Simulation summary

formula, space group, case, lab value, theory, remark, result
zincblende GaAs, F-43m, carriers: both, -, "full matrix elements in PBEsol, on HSE06's bands", -, electron mobility calculated with full electron–phonon matrix elements 15000 cm2/V·s
BeSc4SiS3, P3m1, -, -, r2SCAN, -, B_0 103 GPa
IrSbSe, Pmn2_1, "wavelength: 980, thickness: 1000, diameter: 20, bias: 1, gap: HSE06, bands: hse06", -, "a photodiode's simulation (drift-diffusion, with HSE06's gap and carriers and r2SCAN's spectrum)", "for evenly absorbed light, since the calculation absorbs none", photodiode f_3dB 13.14 GHz; saturation current density J_sat 1825.1 A/cm²
LiSc2HfO2N2, Pmmm, -, -, r2SCAN, -, density 6.51 g/cm³; energy relative to competing phases 93 meV atom⁻¹; atomisation energy per atom 6.49 eV/atom; density of states at the Fermi level 0.13 per eV per atom
NaAlTe3, Pnma, -, -, r2SCAN+rVV10, -, density 4.42 g/cm³; energy relative to competing phases 12 meV atom⁻¹; atomisation energy per atom 3.13 eV/atom
Li2MgSe2, P3m1, -, -, DD-RSH-CAM with spin-orbit coupling, -, computed DD-RSH-CAM E_g(min. direct) − E_g(fundamental) 0.00 eV
PbCuOSe, P4/nmm, -, -, "r2SCAN, from the optical spectrum", -, "ω_p,intra 2.78 eV"
Ca2V2O7, C2/m, -, -, r2SCAN+U, -, density 3.02 g/cm³; energy relative to competing phases -47 meV atom⁻¹
Zn2SiO4-III, Pnma, -, Zn2SiO4 (R-3): volume 12.52 Å³/atom (diffraction), HSE06, -, cell volume per atom 12.6 Å^3/atom
Lu2MoO6, C2/c, -, -, Boltzmann equation in the hybrid HSE06, -, "coherence (tunnelling) conductivity normalised to total κ_L at 300 K (HSE06 + BTE) 24.00 %; ratio of largest to smallest principal lattice thermal conductivity at 300 K from the phonon Boltzmann equation at the HSE06 level 1.36; lattice thermal conductivity along the least conductive direction at 300 K (BTE, HSE06) 2.04 W/(m K); HSE06 average phonon linewidth-to-frequency ratio at 300 K 2.8 %; Tr(κ_ph)/3 at 300 K at the HSE06 level 2.33 W/(m K)"
NaBiTeSe, R-3m, -, -, "AMSET without the carriers' screening of phonons (r2SCAN's bands fitted to HSE06's, with spin-orbit coupling)", -, "fraction of hole scattering due to polar phonons in the pure crystal at 900 K 95 %; AMSET peak σS² along the most favorable axis divided by σS² along the least favorable axis at equal p-type doping and 900 K 3.4; p-type PF_max (AMSET, best axis, 900 K) 19.6 μW/(cm K²); AMSET electrical conductivity at 900 K for a hole concentration of 10¹⁹ cm⁻³ 3 S/cm; AMSET-calculated mobility at 900 K for a hole concentration of 10¹⁹ cm⁻³ 2 cm2/V·s"
CoRu2B (001) surface, Pnma, -, -, r2SCAN, -, specific surface energy 2.70 J/m^2
V3O7F, Pmmn, -, -, HSE06, -, net spin moment 0.00 μ_B/atom
CdPt3O6, Cmmm, -, -, r2SCAN, -, net spin moment 0.00 μ_B/atom
Cd5P2I4 (22-1) surface, Cm, -, -, r2SCAN+rVV10, -, specific surface energy 0.37 J/m^2
LiCuInI3, Cmcm, -, -, "r2SCAN with the gap of HSE06, with independent particles", -, thin-film extinction coefficient (k) at λ = 193 nm 1.54; thin-film refractive index (n) at λ = 193 nm 2.03
Ru4Pd2Ag7Zn2Ge2Si, P4/mmm, -, -, PBEsol, -, intrinsic (phonon-limited) resistivity along the easy transport direction at 300 K 5.74 μΩ·cm; maximum-to-minimum directional resistivity ratio 12.13; phonon-limited electrical resistivity at 77 K from the Ziman formula 1.40 μΩ·cm; phonon-limited TCR at 300 K 0.358 % per K; electron mean free time in the Drude model at 300 K 19.8 fs; plasma frequency (PBEsol) 5.46 eV
ScGa2RhO6, Cm, -, -, r2SCAN, -, cell volume per atom 11.4 Å^3/atom
Cu2MgCr4S8, R-3m, -, -, HSE06, -, computed minimum direct band gap 1.62 eV
Ag2SnTeS2, Imm2, -, -, r2SCAN+rVV10, -, elastic shear modulus 11 GPa; modulus of elasticity 31 GPa
Sc4NbN5, I4/m, -, -, r2SCAN, -, B_0 237 GPa
Tm2Mo2O7, I4_1/a, -, -, r2SCAN+U, 4f levels left out, computed minimum direct band gap 1.28 eV; bandgap calculated with spin–orbit coupling (SOC) 0.89 eV
Mn2GeSi, P2_1, -, -, r2SCAN, -, formation energy from the elements -0.17 eV/atom
chalcopyrite CdSnP2, I-42d, temperature: 300, "thermal conductivity 14 W/(m K) (chalcopyrite, 300 K)", r2SCAN, -, "largest eigenvalue of κ_lat (r2SCAN, phonon BTE, T = 300 K) 17.53 W/(m K); κ_L (avg., isotopically pure, 300 K, r2SCAN-BTE) 17.86 W/(m K); relative weight of four-phonon processes in the scattering of heat-conducting phonons at 300 K (r2SCAN Boltzmann transport) 16.6 %; phonon mean free path at 50% cumulative lattice thermal conductivity at 300 K (BTE, r2SCAN) 328.2 nm; κ_ph,a (300 K, r2SCAN BTE) 16.90 W/(m K); component of the lattice thermal conductivity tensor along b at 300 K (DFT-r2SCAN, BTE) 16.90 W/(m K)"